Simulation summary

r²SCAN, of the electrons alone, at long wavelengths predicts that anti-K2NiF4-type Ca4Sb2O has an index of refraction of 2.772 and an optical anisotropy Δn of 0.102.
r²SCAN, of the electrons alone, at long wavelengths predicts that LiZn4P3 (R3m, No. 160) has an index of refraction of 3.373 and an optical anisotropy Δn of 0.049.
r²SCAN, of the electrons alone, at long wavelengths gives AgVO3 (R3c) an index of refraction of 2.634 and an optical anisotropy Δn of 0.530.
r²SCAN, of the electrons alone, at long wavelengths gives Sr2NF (strontium nitride fluoride) (I4_1/amd, No. 141) an index of refraction of 2.131 and an optical anisotropy Δn of 0.135.
r²SCAN, of the electrons alone, at long wavelengths predicts that CaCO3 (P6322) has an index of refraction of 1.606 and an optical anisotropy Δn of 0.131. As measured, CaCO3 (calcite) has a refractive index of 1.658 (at 589 nm, one index of a birefringent crystal). As measured, CaCO3 (calcite, R-3c) has a size of the birefringence of 0.172 (optically negative).
r²SCAN, of the electrons alone, at long wavelengths predicts that Cs2GaReO6 (P-1, No. 2) has an index of refraction of 1.628 and an optical anisotropy Δn of 0.056.
r²SCAN, of the electrons alone, at long wavelengths predicts that La3InS6 (Pnn2, No. 34) has an index of refraction of 2.642 and an optical anisotropy Δn of 0.068.
r²SCAN, of the electrons alone, at long wavelengths predicts that RbZr2F9 (Pnma, No. 62) has an index of refraction of 1.648 and an optical anisotropy Δn of 0.070.
r²SCAN, of the electrons alone, at long wavelengths predicts that GaAlW2O8 (Cm) has an index of refraction of 2.366 and an optical anisotropy Δn of 0.560.
r²SCAN, of the electrons alone, at long wavelengths gives ThRhSb (F-43m, No. 216) an index of refraction of 4.240 and an optical anisotropy Δn of 0.000.
r²SCAN, of the electrons alone, at long wavelengths predicts that Ba2BiScO6 (Fm-3m, No. 225) has an index of refraction of 2.154 and an optical anisotropy Δn of 0.000.
r²SCAN, of the electrons alone gives P2Se2S (C2) an index of refraction of 2.649 and an optical anisotropy Δn of 0.760.
r²SCAN, of the electrons alone, at long wavelengths predicts that KNaAl2O(BO3)2 (C2) has an index of refraction of 1.526 and an optical anisotropy Δn of 0.072.
r²SCAN, of the electrons alone, at long wavelengths gives OsSeS (Pmn2_1, No. 31) an index of refraction of 4.094 and an optical anisotropy Δn of 0.403.
r²SCAN, of the electrons alone, at long wavelengths predicts that Li2CN2 (lithium carbodiimide) (R-3m, No. 166) has an index of refraction of 1.676 and an optical anisotropy Δn of 0.429.
r²SCAN, of the electrons alone, at long wavelengths predicts that post-perovskite CaPtO3 has an index of refraction of 2.528 and an optical anisotropy Δn of 0.479.
r²SCAN, of the electrons alone gives ZnBe3Te4 (P-4m2, No. 115) an index of refraction of 2.668 and an optical anisotropy Δn of 0.011.
r²SCAN, of the electrons alone, at long wavelengths predicts that SrCaSi (Pnma) has an index of refraction of 3.490 and an optical anisotropy Δn of 0.045.
HSE06, of the electrons alone, at long wavelengths predicts that WMo2Te2O15 (P1, No. 1) has an index of refraction of 2.284 and an optical anisotropy Δn of 0.075.
r²SCAN, of the electrons alone, at long wavelengths predicts that KLa5Ti5O18 (R3, No. 146) has an index of refraction of 2.360 and an optical anisotropy Δn of 0.118.
r²SCAN, of the electrons alone, at long wavelengths gives Ca3In2N4 (Pnnm, No. 58) an index of refraction of 2.582 and an optical anisotropy Δn of 0.031.
r²SCAN, of the electrons alone, at long wavelengths predicts that Ra2MgF6 (P-3m1, No. 164) has an index of refraction of 1.580 and an optical anisotropy Δn of 0.002.
r²SCAN, of the electrons alone predicts that 2H delafossite cuprous aluminate has an index of refraction of 2.292 and an optical anisotropy Δn of 0.359.
r²SCAN, of the electrons alone, at long wavelengths predicts that Sr2ScNbO6 (P21/c) has an index of refraction of 2.124 and an optical anisotropy Δn of 0.008.
r²SCAN, of the electrons alone, at long wavelengths gives spinel-type dilithium molybdate an index of refraction of 1.820 and an optical anisotropy Δn of 0.000.
r²SCAN, of the electrons alone, at long wavelengths gives K2Ti(OH)6 (R-3) an index of refraction of 1.731 and an optical anisotropy Δn of 0.072.
PBEsol, of the electrons alone predicts that Cs3SrCl5 (Cm) has an index of refraction of 1.649 and an optical anisotropy Δn of 0.023.
r²SCAN, of the electrons alone gives Rb2ZrSe3 (Cmcm, No. 63) an index of refraction of 2.139 and an optical anisotropy Δn of 0.475.
r²SCAN, of the electrons alone, at long wavelengths gives ordered Cd0.5Zn0.5S2C2N2 (P-1, No. 2) an index of refraction of 1.861 and an optical anisotropy Δn of 0.431.
r²SCAN, of the electrons alone, at long wavelengths predicts that wolframite-type magnesium molybdate (P2/c, No. 13) has an index of refraction of 2.118 and an optical anisotropy Δn of 0.260. Experiment gives MgMoO4 (C2/m) a refractive index of 1.82 (powder, at 589 nm, least principal value, grain immersion in white light).
r²SCAN, of the electrons alone, at long wavelengths gives NaCaTi2SiO6(PO4) (C2, No. 5) an index of refraction of 1.994 and an optical anisotropy Δn of 0.278.
r²SCAN, of the electrons alone, at long wavelengths predicts that TiGeO4 (P2_1/c, No. 14) has an index of refraction of 2.358 and an optical anisotropy Δn of 0.162.